DFT results

crystal  symmetry  case  method  remark  volume [Å³ per atom]  observed
Sb2AlAs3  P-3m1  -  MS1  -  22.2  -
NbCuNi6  Cmmm, No. 65  (001) biaxial strain, ε = -3%  HSE12  -  11.0  -
Si4GeSn3  P-43m  -  PET-OMat-S (machine-learned potential)  -  26.4  -
CdZn3Te4  P3m1  -  Stillinger-Weber (force field)  -  29.7  -
Co2PdSn4  R-3m, No. 166  (0001) biaxial strain, ε = +0.75%  r²SCAN+SOC  -  18.9  -
Tl6WO12  R-3, No. 148  -  r²SCAN+rVV10  -  13.5  -
Nb2VN3  Amm2, No. 38  -  SOGGA  -  9.9  -
tin monophosphide  Cm, No. 8  -  vdW-DF3-opt1  -  25.9  -
Zr4S5Se3  Pm, No. 6  -  HSE06+D3(BJ)  -  22.4  -
Ba2Al4Si3Ge  P-4m2, No. 115  -  DFT-HSE06  -  22.1  -
α-germanium(II) telluride  -  -  DFT-r2SCAN  -  27.9  GeTe (Fm-3m): volume 26.81 Å³/atom (diffraction)
Mg3Au2Cu  Cmmm, No. 65  -  DFT-PBEsol  -  16.6  -
α-titanium  P6_3/mmc, No. 194  uniaxial [1-100] strain of -2.4%  MEAM (force field)  -  17.4  unstrained Ti (P63/mmc): volume 17.66 Å³/atom (diffraction)
Ta5Ru  Cmmm, No. 65  -  DFT-PBEsol  -  16.8  -
TiFe5  Cmmm, No. 65  -  DFT-r2SCAN  doubtful  12.2  -
MgTaRh2  P4/mmm, No. 123  -  TM  -  15.4  -